Computed values

Crystal, Space group, System, expt., Method, Remark, Result
Zn2Cd5S6Se, R3m, -2% uniaxial deformation along [0001], -, PET-OMAD-S (machine-learned potential), -, cell volume per atom 23.4 Å³ per atom
Mn2C, Pnnm, "spiral order, spins rotating in 90° steps", -, r²SCAN, -, electronic density of states near the Fermi level (within about 0.4 eV) 0.678 states/eV per atom; highest spin magnetic moment among all atomic sites 2.576 μB
C4H12I6O4Ta2, P-1, -, -, DD-RSH-CAM, -, theoretical band gap Eg 3.37 eV
Sc3TiPd4, I4/mmm, -, -, TPSS, doubtful: it includes the strain energy of another functional's geometry, heat of formation -0.74 eV atom⁻¹
IrFe2Rh6Ti3, C2/m, -, -, PET-OMat-S (machine-learned potential), -, cell volume per atom 14.0 Å³ per atom
TiO2, P3121, -, TiO2 (P42/mnm): volume = 10.41 Å³/atom (diffraction), AM05+U, -, cell volume per atom 20.4 Å³ per atom
Cd3BaO4, Cmmm, -, -, vdW-DF2, -, electronic density of states near the Fermi level (within about 0.2 eV) 0.192 states/eV per atom
Sn2AsTeSe3, C2, -, -, vdW-DF-C09, -, theoretical band gap Eg 0.00 eV
C4Br4S3, P-1, "(010) biaxial strain, ε = +1.5%", -, rVV10, doubtful, me* 1.58 mₑ
Pb4SSe2Te, Cccm, -, -, GGA-PBEsol, -, cell volume per atom 28.9 Å³ per atom
B2 cobalt aluminide, -, -, -, MS2, -, cell volume per atom 11.2 Å³ per atom
Li2CdSn, F-43m, -, -, LDA, -, cell volume per atom 18.1 Å³ per atom
In2BN3, P3m1, -, -, GGA-PBEsol, doubtful: the gap is so narrow that the bands may be inverted, hole effective mass mh* harmonically averaged over directions 0.156 mₑ
CdAl2Te4, P-42m, -, -, SCAN0, -, cell volume per atom 32.2 Å³ per atom
FeMnCsO6, P-31m, -, -, HSE, not the ground state, highest spin magnetic moment among all atomic sites 2.543 μB
MnNiSi, P63/mmc, at 1.5 GPa, -, PBEsol+DMFT, -, maximum long-time d-shell magnetic moment in the paramagnetic phase 2.235 μB; largest instantaneous d-shell magnetic moment 2.772 μB
HgMgTe2, Pmn2_1, -, -, LDA, -, total energy with respect to the I-42d-ordered phase -4.205 meV per atom
C14H4S12, P-1, 2 GPa, -, AK13, -, theoretical band gap Eg 1.50 eV
PdSi4, Ccce, -, -, GGA-PBEsol, -, heat of formation -0.10 eV atom⁻¹
CoHf6Se2, P-62m, +2.4% uniaxial deformation along [1-100], -, GGA-PBEsol, -, cell volume per atom 18.4 Å³ per atom
CoPt2RuGe2, P-6m2, -, -, MACE-MPA-0 (machine-learned potential), -, wavenumber of the lowest-lying optical phonon at the Brillouin zone centre (negative if imaginary) 49.33 cm^-1
V3TaTi2C4, P-3m1, -, -, GGA-PBEsol, -, cell volume per atom 11.4 Å³ per atom
Ag3Pt3La2, Amm2, -, -, GGA-PBEsol, -, electronic density of states near the Fermi level (within about 0.2 eV) 0.487 states/eV per atom
WNbSe5, P2_1/m, "(100) biaxial strain, ε = +0.8%", -, GFN1-xTB (tight binding), -, theoretical band gap Eg 0.00 eV
Cr3Ge, Fm-3m, -, -, GGA-PBEsol, -, cell volume per atom 11.9 Å³ per atom
Al5Co2Hf, I4/mmm, -, -, N12, -, electronic density of states near the Fermi level (within about 0.2 eV) 0.474 states/eV per atom
Na2SnSeTe, P21/m, -, -, r²SCAN, -, heat of formation -0.85 eV atom⁻¹
Al7PAs2Sb4, R3m, 6 GPa, -, mTASK, -, hole effective mass mh* harmonically averaged over directions 0.331 mₑ
Al2FeZr4O, P-3m1, with the lattice vectors of Ti4FeAl2O, -, r²SCAN, -, electronic density of states near the Fermi level (within about 0.2 eV) 0.662 states/eV per atom
Ge3Bi2Se6, R3m, at 1.5 GPa, -, r2SCAN+rVV10, -, cell volume per atom 24.6 Å³ per atom
CoNi5, P4/mmm, "+1.5% biaxial strain in the (001) plane, other dimensions held", -, optB86b-vdW, -, net magnetic moment μ 0.78 μB per atom
Cu4Ti3SiGe, P-6, -, -, r²SCAN, -, electronic density of states near the Fermi level (within about 0.2 eV) 0.444 states/eV per atom